Ba2SnO4, (001) film, roughly 13 angstroms thick / r²SCAN / computed band gap 3.16 eV
Pt2Ga3 in P-3m1, (0001) surface, 20.9 Å film / GGA-PBE / computed band gap 0.00 eV
1T-HfS2, sheet, thickness of 2 layers / optB88-vdW / computed band gap 1.34 eV; vs experiment: bulk HfS2 (P-3m1): band gap = 2.0 eV (indirect)
V12FeCoNi2 in Fm-3 / AM05 / computed band gap 0.00 eV
Cs2TeCl6 (111) in Fm-3m, #225, film 5.8 angstroms in thickness / GGA-PBE / computed band gap 2.59 eV; vs experiment: bulk Cs2TeCl6 (Fm-3m): optical gap = 2.51 eV (powder, optical absorption edge)
thenardite (Na2SO4) in Fddd, (010) surface, 12.2 Å film / HSE06@PBE / computed band gap 6.13 eV
Ga4AlP5 (100) in Imm2, #44, film 7.8 angstroms in thickness / PBE0@PBE / computed band gap 2.69 eV
YAlSi in Cmcm, #63 / AM05 / computed band gap 0.00 eV
SrIn2S4 in Cccm, #66 / PW91 / computed band gap 2.13 eV
In2AlPAs2 (010) in Cm, #8, film 4.2 angstroms in thickness / HSE06@PBE / computed band gap 2.46 eV
In2GaSb3 (11-20) in P3m1, #156, film 6.8 angstroms in thickness / RPBE+D3 / computed band gap 0.17 eV
Sc6AlIn3N10 in Amm2, #38 / mBJ / computed band gap 1.27 eV
AgAuSSe in R3m, #160 / GGA-PBEsol / computed band gap 0.00 eV
MgTa2O6 (001) in P4_2/mnm, #136, film 9.2 angstroms in thickness / HSE06@PBE / computed band gap 4.59 eV; vs experiment: MgTa2O6 (P42/mnm): optical gap = 4.28 eV (at an unstated temperature, from the absorption edge in transmission, on a single crystal)
NaCl, (110) film, about 8 Å thick, with Ag for the outermost Na / HSE06@PBE / computed band gap 3.73 eV
HfMoP2 (010) in Imm2, #44, film 6.8 angstroms in thickness / GGA-PBEsol / computed band gap 0.00 eV